r2SCAN+SOC run on Zn3Mg3S2Se2Te2 (space group C2) finished: heat of formation = -1.07 eV atom⁻¹
DFT-PBEsol run on Bi2Cr3 (space group R-3m) finished: elastic modulus C33 = 167.4 GPa, elastic modulus C44 = 49.01 GPa, VRH Poisson's ratio = 0.302, isotropic aggregate VP = 3.555 km/s, transverse elastic wave velocity in the polycrystal = 1.894 km/s, Debye temperature from elastic constants = 240.9 K
DFT (LDA) run on SnGe3O8 (space group Immm) (remark: doubtful: it includes the strain energy of another functional's geometry) finished: heat of formation = -2.00 eV atom⁻¹
r2SCAN+D3(BJ) run on rock-salt CaO (space group Fm-3m), uniaxial strain ∥ [110]: +1.6% (remark: without LO-TO splitting) finished: highest optical phonon frequency at Γ = 302 cm-1 [expt.: unstrained CaO (Fm-3m): highest zone-centre phonon = 295 cm⁻¹ (infrared dielectric response)]
LDA (VWN) run on Ge4S2SeTe (space group Cm) (remark: doubtful: the gap is so narrow that the bands may be inverted) finished: reciprocal of the direction-averaged inverse hole effective mass = 0.406 m₀
DFT (LDA) run on Zn2CdSeTe2 (space group P2), uniaxial strain ∥ [010]: -1.2% finished: mean atomic volume = 24.5 Å³/atom
PBEsol+U run on TiO2-II (space group Pbcn), uniaxial strain ∥ [010]: +1.2% finished: mean atomic volume = 10.5 Å³/atom [expt.: unstrained TiO2 (P42/mnm): volume = 10.41 Å³/atom (diffraction)]
r2SCAN+SOC run on Ga4AuRu2 (space group I4/mmm) finished: mean atomic volume = 15.7 Å³/atom
HSE12s run on Ru2LaSi2N (space group I4/mmm), +3% strain along the [110] axis, no transverse cell relaxation finished: theoretical VBM–CBM gap = 0.00 eV
PET-MAD-S 1.6 (machine-learned potential) run on BaCaF2 (space group R-3m) (remark: without LO-TO splitting) finished: highest optical phonon frequency at Γ = 307 cm-1
r2SCAN+rVV10 run on NbMo3 (space group Fm-3m) finished: heat of formation = -0.09 eV atom⁻¹
MACE-MPA-0 (machine-learned potential) run on Zn3MgSe4 (space group Pm) finished: lowest zone-centre optic mode frequency (negative when imaginary) = 49.55 cm-1
DFT-r2SCAN run on Zn2HgCd2S5 (space group R3m) finished: electron effective mass m* = 0.14 m₀
HSE12s run on 15R-ZnS (space group R3m), uniaxial strain ∥ [11-20]: +3.6% finished: theoretical VBM–CBM gap = 3.46 eV [expt.: unstrained ZnS (phase not stated): band gap = 3.68 eV (bulk, approximate value)]
PET-OMat-S (machine-learned potential) run on LaCd5 (space group P6/mmm) finished: mean atomic volume = 25.0 Å³/atom
DFT-PBEsol run on SrCa2AgN (space group P4/mmm) finished: mean atomic volume = 24.1 Å³/atom
MACE-MPA-0 (machine-learned potential) run on Cu2ScYO2Te2 (space group P4mm) (remark: without LO-TO splitting) finished: highest optical phonon frequency at Γ = 458 cm-1
DFT-PBEsol run on Hg7SeTe6 (space group R3m) finished: GH = 13.88 GPa, Young's modulus (Voigt–Reuss–Hill average) = 37.59 GPa, elastic modulus C11 = 66.02 GPa, elastic modulus C12 = 33.60 GPa, elastic modulus C13 = 28.94 GPa, elastic modulus C33 = 70.71 GPa
DFT-PBEsol run on In3GaTeSe2S (space group Pm) (remark: doubtful: it relaxed to a cell whose proportions differ from the given one's by over 8%) finished: isotropic aggregate VP = 3.218 km/s, transverse elastic wave velocity in the polycrystal = 1.865 km/s, Debye temperature from elastic constants = 209.7 K
PET-OMAD-S (machine-learned potential) run on Ti2NbHfN4 (space group Cmmm) finished: compression modulus = 275 GPa
DFT-r2SCAN run on LaLiNCl (space group R3m) finished: electron effective mass m* = 0.50 m₀
DFT-r2SCAN run on WN (space group P6_3mc) finished: mean atomic volume = 11.7 Å³/atom [expt.: WN (P-6m2): volume = 10.23 Å³/atom (diffraction)]
DFT-PBEsol run on Ir6Al2B (space group Fm-3m) (remark: without LO-TO splitting) finished: highest optical phonon frequency at Γ = 758 cm-1
r2SCANh run on ScRbS2 (space group P6_3/mmc) finished: theoretical VBM–CBM gap = 2.82 eV
DFT-PBEsol run on SnAuCo (space group I4/mmm) finished: compression modulus = 138 GPa
rev-vdW-DF2 run on Sc3GaSe4Te2 (space group C2) (remark: doubtful: the cell and its end members may not have kept one structure) finished: enthalpy of mixing ΔH_mix from the Immm end members Sc2Se2Te and Ga2Se2Te = 49.92 meV atom⁻¹
MACE-MPA-0+D3(BJ) (machine-learned potential) run on ZrS2 (space group R-3m), biaxial ε∥ = +3%, (0001) plane finished: mean atomic volume = 23.7 Å³/atom
PET-OMat-S (machine-learned potential) run on HgCPN (space group P2_1/m) (remark: doubtful: it includes the strain energy of another functional's geometry) finished: enthalpy of mixing ΔH_mix from the P21/c end members HgCN2 and HgCP2 = -227.4 meV atom⁻¹
MACE-MPA-0 (machine-learned potential) run on RhRuZrSc (space group F-43m) finished: lowest zone-centre optic mode frequency (negative when imaginary) = 160.1 cm-1
Tersoff (force field) run on Si7C (space group P-4m2), biaxial ε∥ = -0.8%, (110) plane finished: strain energy = 1.245 meV atom⁻¹, average in-plane stress (σxx + σyy)/2 (tensile > 0) = -1.461 GPa
DFT-r2SCAN run on GaIrV (space group I4mm) finished: intrinsic resistivity at 300 K = 38.8 uOhm cm
DFT-PBEsol run on CsRbLa2O4 (space group P-6m2), -1.5% biaxial strain in the (0001) plane finished: static relative permittivity = 18.1